Simulation summary

| crystal | space group | system | method | remark | result | experimental value |
|---|---|---|---|---|---|---|
| monoclinic AlB$_3$P$_4$ | C2/m | - | PBE+D3(BJ) | - | formation energy from the elements 0.0 eV/atom | - |
| orthorhombic copper iron tin selenide (Cu$_2$FeSnSe$_4$) | Fmm2 | (100) plane strained biaxially by -1.6% | MACE-MPA-0 (machine-learned potential) | - | mean atomic volume 23 Å^3/atom | - |
| tetragonal hafnium zirconium oxide (Hf$_2$Zr$_3$O$_{10}$) | I4/mmm | (001) plane strained biaxially by -1% | MACE-MPA-0 (machine-learned potential) | - | mean atomic volume 11 Å^3/atom | - |
| fcc Cu | - | - | PBE+D3(BJ) | doubtful | K$_0$ 166 GPa | bulk modulus = 140 GPa (293 K, soft) |
| tetragonal Cu$_2$In$_5$ intermetallic | I4/mmm | at p = 6 GPa | PBE | - | change in cell volume -9.625 % | - |
| monoclinic PbGe$_2$Si$_3$N$_8$ | Pm | - | PBE | doubtful: it includes the strain energy of another functional's geometry | formation energy from the elements -0.2 eV/atom | - |
| hexagonal scandium thallium sulfide (ScTlS$_2$) | P6$_3$/mmc | (10$\bar{1}$0) plane strained biaxially by +1.2% | HSE06 | - | calculated energy gap 1.4 eV | unstrained ScTlS2 (P63/mmc): band gap = 1.51 eV (optical) |
| rhombohedral PtAgCu$_2$ intermetallic | R$\bar{3}$m | uniaxial [0001] strain of +1.6% | PET-OMAD-S (machine-learned potential) | - | strain energy E$_s$ 1.997 meV atom⁻¹; axial stress under uniaxial loading (tensile positive) 2.928 GPa | - |
| orthorhombic indium sodium oxide (InNa$_7$O$_4$) | Cmmm | - | MACE-MPA-0 (machine-learned potential) | - | K$_0$ 38 GPa | - |
| LaCeCu2Sn2 | P-3m1 | - | PBE+D3 | - | net magnetization 0.1 μB/atom | - |
| orthorhombic InAl$_3$P$_3$As | Pmm2 | - | r²SCAN | doubtful: it includes the strain energy of another functional's geometry | formation energy from the elements -0.6 eV/atom | - |
| tetragonal BaTiO$_3$ | - | uniaxial [100] strain of -1% | rigid-ion Morse (force field) | doubtful | strain energy E$_s$ 0.546 meV atom⁻¹; axial stress under uniaxial loading (tensile positive) -1.380 GPa | - |
| SnGeC14 | P-4m2 | - | GFN1-xTB (tight binding) | - | mean atomic volume 7 Å^3/atom | - |
| tetragonal strontium titanium niobium oxide (Sr$_2$TiNbO$_6$) | P4/mmm | uniaxial [100] strain of +0.8% | MACE-MPA-0 (machine-learned potential) | - | mean atomic volume 13 Å^3/atom | - |
| trigonal Al$_5$GaN$_4$As$_2$ | P31m | - | PBE | doubtful: it includes the strain energy of another functional's geometry | formation energy from the elements -0.6 eV/atom | - |
| tin selenide (SnSe) | - | two-dimensional crystal | HSE06@PBE | - | calculated energy gap 1.2 eV | - |
| AlIn3N4 | Cm | - | r²SCAN | - | minimum first-shell distance around N 1.909 Å; longest N–neighbour distance in the first coordination sphere 2.223 Å | - |
| tetragonal tungsten niobium oxide (WNbO$_4$) | P$\bar{4}$2$_1$m | - | CHGNet 0.3.0 (machine-learned potential) | doubtful: it relaxed to a cell whose proportions differ from the given one's by over 8%; without LO-TO splitting | highest optical phonon frequency at Γ 558 1/cm | - |
| hexagonal YNbN$_2$S | P$\bar{6}$m2 | under uniaxial strain of +1% in the [0001] direction, other dimensions fixed | PBE0@PBE | - | calculated energy gap 1.8 eV | - |
| hexagonal Sn$_2$SbCl | P$\bar{6}$m2 | - | LDA | - | arithmetic mean of the Voigt and Reuss shear moduli 13.73 GPa; Young's modulus (Voigt–Reuss–Hill average) 37.39 GPa; elastic stiffness constant C$_{11}$ 60.28 GPa; elastic stiffness constant C$_{12}$ 36.05 GPa; elastic stiffness constant C$_{13}$ 40.80 GPa; elastic stiffness constant C$_{33}$ 49.47 GPa | - |
| hexagonal B$_3$N$_2$Sb | P6$_3$/mmc | - | rVV10 | - | formation energy from the elements 1.4 eV/atom | - |
| CrTe2 | - | sheet | PBE | not the ground state | density of states within about 0.2 eV of the Fermi energy 0.547 states/eV per atom; spin polarization around the Fermi energy 64.33 %; largest single-site spin moment (m$_{max}$) 2.889 μB | - |
| tetragonal copper zinc hafnium sulfide (Cu$_2$ZnHfS$_4$) | I$\bar{4}$ | uniaxial [110] strain of -1% | PBEsol | - | mean atomic volume 19 Å^3/atom | - |
| CdO | F-43m | - | PBE+D4 | - | K$_0$ 98 GPa | CdO (Fm-3m): bulk modulus = 140 GPa |